Calculated properties

Crystal & Symmetry & experiment & Method & Formation enthalpy [eV atom⁻¹] \\
\hline
A15 Mo3Sn & Pm-3n & - & DFT-PBE & 0.07 \\
LiMnO$_{2}$ & #88 & LiMnO2 (Pmmn): formation enthalpy -839.4 kJ/mol (powder, 300 K) & r2SCAN+U & -2.14 \\
Ti$_{3}$Rh$_{3}$As$_{2}$Te & #44 & - & DFT (r2SCAN) & -0.87 \\
Eu$_{2}$IrPtSn$_{4}$ & #38 & - & DFT (r2SCAN) & -0.73 \\
monoclinic Sr2LaRuO6 & P21 & - & DFT (r2SCAN) & -2.64 \\
MgZrS$_{2}$ & #194 & - & DFT-PBE & -1.48 \\
Zr$_{4}$Ir$_{2}$N & #227 & - & DFT (r2SCAN) & -1.20 \\
Cs$_{5}$CrP$_{2}$H$_{2}$ & #84 & - & r2SCAN+rVV10 & -0.33 \\
CsBePO$_{4}$ & #216 & - & hybrid DFT (HSE06) & -2.51 \\
Na$_{2}$HgGa & #216 & - & DFT (r2SCAN) & -0.16 \\
RbLiAl$_{2}$Se$_{4}$ & #46 & - & HSEsol & -1.24 \\
ZrI$_{3}$ & #193 & formation enthalpy -431 kJ/mol (hexagonal) & r2SCAN+D4 & -1.12 \\
Cs$_{2}$MoRe$_{2}$As$_{3}$ & #38 & - & DFT-PBE & -0.35 \\
MgNiMnF6 & P42nm & - & r2SCAN+U & -3.03 \\
NaNiMnO$_{4}$ & #166 & - & DFT (r2SCAN) & -1.55 \\
CaCdPb & #189 & - & DFT (r2SCAN) & -0.51 \\
Hf$_{3}$N$_{3}$SeCl & #160 & - & r2SCAN+rVV10 & -2.04 \\
NaWSbO$_{6}$ & #4 & - & DFT (r2SCAN) & -1.98 \\
Mg$_{2}$CrWO$_{6}$ & #146 & - & DFT-PBE & -2.24 \\
orthorhombic TlFeO2 & Ima2 & - & DFT (r2SCAN) & -1.35 \\
CsCoO$_{2}$ & #9 & - & r2SCAN+U & -1.38 \\
RbCuF$_{4}$ & #63 & - & r2SCAN+rVV10 & -2.20 \\
K$_{3}$Sc$_{3}$Zr$_{2}$O$_{10}$ & #63 & - & r2SCAN+rVV10 & -3.32 \\
LaMg2Ni & Cmcm & - & DFT-PBE & -0.25 \\
Y(IO$_{3}$)$_{2}$Cl & #187 & - & r2SCANh & -1.08 \\
FeThI$_{5}$Br & #9 & - & r2SCAN+U & -1.12 \\
ThZnGe & #194 & - & DFT-PBE & -0.61 \\
AlMoF$_{6}$ & #225 & - & DFT (r2SCAN) & -3.20 \\
MnWMoO6 & Pc & - & r2SCAN+U & -2.12 \\
LuUF$_{8}$ & #111 & - & r2SCAN+U & -3.96 \\
Cs$_{2}$CdIBr$_{3}$ & #129 & - & r2SCAN+rVV10 & -1.58 \\
Rb$_{2}$NaInH$_{6}$ & #225 & - & DFT-PBEsol & -0.14 \\